Computed values

| Compound | Symmetry | Case | Method | Remark | Result | lab value |
|---|---|---|---|---|---|---|
| V11Mo | Immm, no. 71 | - | SevenNet-l3i5 (machine-learned potential) | - | modulus of rigidity (Hill average) 48.29 GPa; aggregate Young's modulus Y (VRH) 133.2 GPa; Poisson's ratio (Voigt–Reuss–Hill average) 0.379; longitudinal sound velocity vl (polycrystalline) 6.102 km s⁻¹; vt (polycrystal) 2.694 km s⁻¹; Debye temperature (elastic) 378.8 K | - |
| In3BP4 | Imm2 | +2.4% biaxial strain in the (001) plane, other dimensions held | r²SCAN | - | strain energy 9.862 meV per atom; half-trace of the in-plane stress tensor (compression negative) 2.868 GPa | - |
| MoPdTe4 | Cm, no. 8 | - | HSE | doubtful: it includes the strain energy of another functional's geometry | formation energy -0.19 eV atom⁻¹ | - |
| Co6NiTa2V2 | P3m1, no. 156 | -3% (0001) biaxial strain | GGA-PBEsol | - | mean atomic volume 11.7 Å³ per atom | - |
| HfWMn4 | P-3m1, no. 164 | - | BLYP | - | mean atomic volume 13.6 Å³ per atom | - |
| RhNiCuPt2 | P3m1, no. 156 | external pressure of 3 GPa | r²SCAN | - | near-Fermi-level density of states (DOS, window half-width ≈ 0.2 eV) 0.880 states/eV per atom; degree of spin polarisation around EF -35.90 %; maximum local spin moment 1.070 μB | - |
| Sb5AlN3As3 | P3m1, no. 156 | - | GGA-PBEsol | - | mean atomic volume 19.7 Å³ per atom | - |
| S | P3221 | at 1 GPa | HSE06+D3 | - | mean atomic volume 23.9 Å³ per atom | S (Fddd) at ambient pressure: volume = 25.78 Å³/atom (diffraction) |
| FeRh4ZnIn2 | P4/mmm, no. 123 | - | GGA-PBEsol | - | formation energy -0.31 eV atom⁻¹ | - |
| sodium carbodiimide | C2/m, no. 12 | +1% (001) biaxial strain | GGA-PBEsol | - | mean atomic volume 13.0 Å³ per atom | - |
| In2Ag2Sn3 | I4/mmm, no. 139 | - | HSE | doubtful: it includes the strain energy of another functional's geometry | formation energy 0.08 eV atom⁻¹ | - |
| LiNi5 | P-62m, no. 189 | - | GGA-PBEsol | - | near-Fermi-level density of states (DOS, window half-width ≈ 0.2 eV) 1.449 states/eV per atom; degree of spin polarisation around EF -72.66 %; maximum local spin moment 0.564 μB | - |
| CTe2 | Cmce | at 2 GPa | mTASK | - | near-Fermi-level density of states (DOS, window half-width ≈ 0.2 eV) 0.029 states/eV per atom | - |
| TlGaF6 | R-3, no. 148 | +3% (0001) biaxial strain | HSE | - | lattice parameter a 5.468 Å; cell parameter along the c axis 13.83 Å; D_calc 5.399 g/cm³; mean NN distance 1.933 Å; minimum first-shell coordination distance d_min of Tl 2.164 Å; maximum first-shell bond length around thallium 2.164 Å | - |
| Sr2RuPt3Si4 | P-4m2, no. 115 | - | GGA-PBEsol | - | mean atomic volume 17.7 Å³ per atom | - |
| MnPtCo2 | P4/mmm, no. 123 | - | r²SCAN | - | magnetic moment per atom 1.93 Bohr magnetons per atom | - |
| Co7AgCuSn3 | Imm2, no. 44 | - | GGA-PBEsol | - | theoretical electronic band gap 0.00 eV | - |
| Ca2LaAuSe4 | Cmmm, no. 65 | - | r²SCAN | - | mean atomic volume 26.6 Å³ per atom | - |
| TiCuAgF8 | P3m1, no. 156 | - | HSEsol | - | theoretical electronic band gap 0.00 eV | - |
| BaPt3Cu2 | P6/mmm | - | LDA | - | bulk modulus K 161 GPa | - |
| In2Si2O7 | C2/m | +1.6% uniaxial strain along [001], other dimensions held | HSE06+BSE | - | n at 589 nm including e–h interaction 1.898 | - |
| LaHgSbS | R-3m, no. 166 | -3.6% (0001) biaxial strain | r²SCAN | - | mean atomic volume 27.9 Å³ per atom | - |
| La6SbBi5 | C2/m, no. 12 | - | GGA-PBEsol | - | near-Fermi-level density of states (DOS, window half-width ≈ 0.4 eV) 0.214 states/eV per atom | - |
| indium monobismuthide | P2_1/m, no. 11 | - | LDA | - | theoretical electronic band gap 0.00 eV | - |
| Ca3Lu3As2PS3 | Cm, no. 8 | - | PET-MAD-S 1.6 (machine-learned potential) | without LO-TO splitting | highest Γ-point phonon frequency 285 cm⁻¹ | - |
| ordered Sn0.5Ge0.5Se | Pmn2_1, no. 31 | - | r²SCAN+rVV10 | - | mean atomic volume 25.3 Å³ per atom | - |
| LiZrIrSn | P-43m, no. 215 | - | GGA-PBEsol | - | near-Fermi-level density of states (DOS, window half-width ≈ 0.4 eV) 0.504 states/eV per atom; E − E(F-43m ordering) 284.1 meV per atom | - |
| Sr4Li4AsPBi2 | P-6m2, no. 187 | - | optB88-vdW | - | electron effective mass m* 0.37 m₀ | - |
| Sn2Cd3SeTe4 | Cm, no. 8 | - | r²SCAN | - | electron effective mass m* 0.80 m₀ | - |
| Pd4AuCuSn2 | Pmmm, no. 47 | under biaxial strain of -4.5% in the (001) plane, other dimensions fixed | SOGGA11 | - | near-Fermi-level density of states (DOS, window half-width ≈ 0.2 eV) 0.536 states/eV per atom; strain energy 74.43 meV per atom; half-trace of the in-plane stress tensor (compression negative) -17.62 GPa | - |
| Nb4V2Mo3 | P-3m1, no. 164 | -2% (0001) biaxial strain | r²SCAN | - | near-Fermi-level density of states (DOS, window half-width ≈ 0.2 eV) 1.044 states/eV per atom; half-trace of the in-plane stress tensor (compression negative) -2.588 GPa | - |
| Cu2ZnBr2I2 | P1, no. 1 | - | GGA-PBEsol | - | bulk modulus K 25 GPa | - |